First-principles data

compound, space group, case, functional, remark, result, measured
AuAsTe2, P3m1, -, GGA-PBEsol, -, ρ 7.165 g cm⁻³; average distance from each atom to its closest neighbor 2.661 Å; unit-cell parameter a 4.678 Å; lattice constant c 6.445 Å; ⟨d⟩ from the As site to its 4 NNs 2.721 Å, -
W2MoS5Se, -, nanosheet, GGA-PBEsol, doubtful, electron affinity (EA) 4.17 eV, -
rock-salt MgS, Fm-3m, -, GGA-PBEsol, -, total (electronic + ionic) dielectric constant 14.8, static permittivity = 11 (rock salt)
SrPbBr4, P4/nmm, -, r2SCAN+rVV10, -, calculated electronic band gap 2.93 eV, -
tin platinum sulfide (SnPtS4), -, nanosheet, PBE0@PBE, -, electron affinity (EA) 4.33 eV, -
SnZrSSe3, Pm, -, r2SCAN+D3(BJ), -, ρ 5.190 g cm⁻³; average distance from each atom to its closest neighbor 2.609 Å; unit-cell parameter a 6.135 Å; lattice parameter b 3.754 Å; lattice constant c 6.659 Å; angle between the a and c axes of the conventional cell 92.43 deg, -
CrSiTe3, -, sheet, LDA, -, ionization potential (IP) 5.32 eV, -
tantalum niobium carbide (Ta6NbC7), Immm, biaxially strained by +1% in the (001) plane, GGA-PBEsol, -, volume 11.1 Å3/atom, -
Ti2CdPb, Pmmm, -0.75% biaxial strain in the (001) plane, PET-OMAD-S (machine-learned potential), -, lowest ω_opt(Γ) (< 0 if imaginary) 74.47 cm^-1, -
indium aluminum phosphide (In5AlP6), Cm, -, MACE-MPA-0 (machine-learned potential), -, ΔH_f -0.29 eV per atom, -
chalcopyrite silver gallium sulfide, -, P = 2 GPa, GGA-PBEsol, without LO-TO splitting, top zone-centre optical mode 366 cm^-1, AgGaS2 (I-42d) at ambient pressure: highest zone-centre phonon = 368 cm⁻¹ (a transverse E mode)
platinum nickel silicide (PtNiSi), F-43m, P = 10 GPa, MACE-MPA-0 (machine-learned potential), -, lowest ω_opt(Γ) (< 0 if imaginary) 173.0 cm^-1, -
Mg3SSe2, I-4m2, -, optB88-vdW, -, electron effective mass 0.21 m₀, -
Ba2Ag2CSe, P-6m2, at 1 GPa, GGA-PBEsol, -, calculated electronic band gap 0.00 eV, -
hafnium cobalt nickel silicide (Hf2CoNi3Si4), C222, -, GGA-PBEsol, -, longest Co bond length in the first coordination shell 2.230 Å, -
NaCl-type lanthanum monotelluride, -, -, GGA-PBEsol, -, N(E) within ~0.2 eV of E_F 0.679 states/eV per atom; mean magnitude of the group velocity on the Fermi surface 6.551 10⁵ m/s, -
ZrRuC, P-62m, -2.4% biaxial strain in the (11-20) plane, r²SCAN, -, N(E) within ~0.2 eV of E_F 0.480 states/eV per atom, -
wurtzite AlN, P63mc, -, GLLB-SC, -, calculated E_g (direct) 6.436 eV, "band gap = 5.9 eV (hexagonal, 293 K)"
rubidium palladium telluride (Rb2Pd3Te4), Fddd, -, HSE06, -, calculated E_g (direct) 1.180 eV, -
WC, P63mc, -, PET-MAD-S 1.6 (machine-learned potential), -, ΔH_f 0.42 eV per atom, "WC (α, P-6m2): formation enthalpy = -9.67 kcal/mol (298.15 K)"
SrPbTi2O6, I4mm, -1.5% uniaxial strain along [001], GGA-PBEsol, -, unit-cell parameter a 5.522 Å; lattice constant c 7.865 Å; ρ 6.737 g cm⁻³; average distance from each atom to its closest neighbor 2.043 Å; d_min(Ti–first shell) 1.835 Å; mean transverse strain ε_trans 0.336 %, -
Hg6Si2O7, C2/m, under uniaxial strain of -1.6% in the [100] direction, PBE+D3(BJ), -, hole effective mass m_h* harmonically averaged over directions 0.760 m₀; strain energy per atom 1.960 meV atom⁻¹; uniaxial normal stress (compression negative) -2.148 GPa, -
Cd2MnS2Se, P3m1, -, SevenNet-l3i5 (machine-learned potential), not the ground state, volume 26.1 Å3/atom, -
LiAgGa2, Fm-3m, -, GGA-PBE, -, N(E) within ~0.2 eV of E_F 0.308 states/eV per atom; mean magnitude of the group velocity on the Fermi surface 11.79 10⁵ m/s, -
sodium zinc hafnium oxide (Na2ZnHfO4), C2/m, "+3.6% shear, axes [010] and [100]", GGA-PBE, -, calculated E_g (direct) 3.336 eV, -
chromium manganese telluride (CrMn3Te4), C2/m, -, GGA-PBE, -, calculated electronic band gap 0.00 eV, -
zirconium tungsten tin sulfide (ZrWSn2S4), P-6m2, "under biaxial strain of +2.25% in the (0001) plane, other dimensions fixed", rev-vdW-DF2, -, calculated electronic band gap 0.00 eV, -
tetragonal ZnV2O4, -, under uniaxial strain of +2.4% in the [110] direction, GGA-PBE, -, volume 10.7 Å3/atom, unstrained ZnV2O4 (Fd-3m): volume = 10.62 Å³/atom (diffraction)
ScAg intermetallic, Pm-3m, at the lattice parameters of LaAg, r²SCAN, -, calculated electronic band gap 0.00 eV, -
cubic strontium fluoride, -, -, rev-vdW-DF2, -, electron effective mass 0.51 m₀, -
niobium disulfide, P42/mnm, -, HSEsol, -, calculated electronic band gap 0.00 eV, "NbS2 (2H, P63/mmc): band gap = 0 eV (a metal, no gap)"
YLuO3, P3m1, +1.5% biaxial strain in the (0001) plane, CHGNet 0.3.0 (machine-learned potential), -, volume 13.4 Å3/atom, -